DFT results

We ran HSE on In3AuO6 in P-1 (at 2 GPa) and found that its computed direct band gap is 3.000 eV and its median optical transition energy E_med is 7.972 eV.
When Mg2AlSbN4 in Pmn21 (+1.5% uniaxial strain along [001], other dimensions held) is calculated with OFR2, the computed direct band gap is 1.745 eV.
When BiZrEr in P4/nmm (3 GPa) is calculated with HSE (remark: doubtful), the density of states N(E) averaged over approximately EF ± 0.2 eV is 1.183 states/eV per atom.
When Au2N2C2SO in Pm is calculated with rev-vdW-DF2, the electron effective mass is 0.89 m_e.
We ran PET-OMat-S (machine-learned potential) on Pb7Lu3 in Cmmm and found that its B0 is 51 GPa.
We ran PET-OMat-S (machine-learned potential) on In4Ga2N3As3 in P3m1 and found that its formation energy from the elements is 0.09 eV/atom.
When Zn4HgS2Te3 in R3m is calculated with Stillinger-Weber (force field), the second-order elastic constant C44 is 22.80 GPa, the ν_VRH is 0.344, the aggregate compressional wave velocity VP is 4.468 km s⁻¹, the vt (polycrystal) is 2.181 km s⁻¹ and the θD from elastic constants is 247.2 K.
We ran optB86b-vdW on C10H10O2S2 in C2/c (+1.5% (010) biaxial strain) and found that its computed bandgap is 3.56 eV.
We ran GGA-PBEsol on In3Cu4Mn in P3m1 (in the unit cell of AgCu4In3) and found that its density of states N(E) averaged over approximately EF ± 0.2 eV is 0.417 states/eV per atom, its degree of spin polarisation around EF is -17.45 % and its largest atomic spin magnetic moment is 3.551 μ_B.
When Ba2AlGaSn2H2 in P3m1 is calculated with GGA-PBEsol, the directionally averaged hole effective mass (harmonic mean) is 0.390 m_e.
We ran r2SCAN+rVV10 on V4ZrSe10 in P-3m1 and found that its formation energy from the elements is -0.95 eV/atom.
When ordered In0.6Al0.4P in R3m is calculated with M08-SO, the absorption edge at α = 10 μm⁻¹ is 4.708 eV, the power reflection coefficient at 589 nm is 20.10 %, the RI at 589 nm is 2.625, the Im(ñ) at 589 nm is 0.000, the RI at 193 nm is 4.292 and the Im(ñ) at 193 nm is 1.864.
We ran EV93 on LiCs2NF6 in Fm-3m (6 GPa) and found that its electron effective mass is 1.94 m_e.
We ran MEAM (force field) on AlNi in C2/m (-3% biaxial strain in the (001) plane) (remark: doubtful: it relaxed to a cell whose proportions differ from the given one's by over 8%) and found that its E(ε) − E(0) is 21.29 meV per atom and its ⟨σ∥⟩ (tension positive) is -9.098 GPa.
We ran DD-r2SCANH on TiGeO4 in I41/amd and found that its computed bandgap is 4.64 eV.
We ran HSE on Sn3CoAu3 in R-3 and found that its computed bandgap is 0.00 eV.
We ran PET-MAD-S 1.6 (machine-learned potential) on CdNb5 in Cmmm and found that its formation energy from the elements is 0.12 eV/atom.
When C10H5ClF2As2OS in P-1 is calculated with rVV10 (remark: doubtful: the result may have an error that comes from the set-up or the analysis), the average distance from the As site to the atoms in its nearest-neighbour shell is 1.771 Å.
We ran HSE on La4SbP2Te in P2/m and found that its density of states N(E) averaged over approximately EF ± 0.2 eV is 0.275 states/eV per atom, its Voigt–Reuss–Hill shear modulus is 40.37 GPa, its E_Hill is 101.0 GPa, its ν_VRH is 0.251, its aggregate compressional wave velocity VP is 4.550 km s⁻¹ and its vt (polycrystal) is 2.623 km s⁻¹.
We ran MACE-MPA-0 (machine-learned potential) on MnCo2Al in Fm-3m (+1.6% biaxial strain in the (110) plane) and found that its E(ε) − E(0) is 6.889 meV per atom and its ⟨σ∥⟩ (tension positive) is 5.684 GPa.
When In3Zn3Ir4 in P2/m (in the unit cell of Ir4In3Pb3) is calculated with GGA-PBEsol, the density of states N(E) averaged over approximately EF ± 0.2 eV is 0.506 states/eV per atom.
We ran r²SCAN on Pt3Co4Ti in I4/mmm (9 GPa) (remark: doubtful) and found that its magnetic moment is 0.82 μB/atom.
When TiNiSi-type CoMnSi (-2% axial strain in the [010] direction) is calculated with r²SCAN, the density of states N(E) averaged over approximately EF ± 0.4 eV is 0.331 states/eV per atom, the degree of spin polarisation around EF is -20.45 %, the largest atomic spin magnetic moment is 3.392 μ_B, the E(ε) − E(0) is 3.519 meV per atom and the applied uniaxial stress (σ > 0 for tension) is -4.181 GPa. As measured, unstrained CoMnSi (Pnma) has an ordered moment of 2.2 μB (for Mn, roughly, in the non-collinear state).
When Cr2Ru5Rh5 in P-4m2 is calculated with rVV10 (remark: doubtful: it includes the strain energy of another functional's geometry), the energy difference ΔE with respect to the Pmmm ordered configuration is -1.024 meV per atom.
We ran TM on Be3Cd3SSe5 in Cm (remark: doubtful: it includes the strain energy of another functional's geometry) and found that its formation energy from the elements is -0.59 eV/atom.
When NiRb2F5 in P4/mmm (FM state) is calculated with GGA-PBEsol, the magnetic moment is 0.01 μB/atom.
When Bi3Ca7O2 in I4/mmm is calculated with MACE-MPA-0 (machine-learned potential), the Voigt–Reuss–Hill shear modulus is 28.50 GPa, the E_Hill is 68.94 GPa, the second-order elastic constant C11 is 79.29 GPa, the second-order elastic constant C12 is 25.14 GPa, the second-order elastic constant C13 is 22.45 GPa and the second-order elastic constant C33 is 60.70 GPa.
We ran DFT-LDA on ordered Cd0.2Hg0.8Se in I-4 and found that its B0 is 70 GPa.
When ZnCd2Mg3O6 in P3m1 is calculated with HSE, the computed direct band gap is 1.510 eV and the directionally averaged hole effective mass (harmonic mean) is 1.058 m_e.
We ran HSE on ZnHg2PbSe4 in Pm (remark: doubtful: it includes the strain energy of another functional's geometry) and found that its formation energy from the elements is -0.43 eV/atom.
When MoTa4 in R-3m is calculated with PET-OMat-S (machine-learned potential), the B0 is 198 GPa.
We ran HSE06+D3 on elemental nitrogen in P63/mmc (1.5 GPa) and found that its computed bandgap is 8.70 eV. In experiments on N2 (Pa-3), the optical gap is 8.5 eV (film, 6 K, VUV absorption).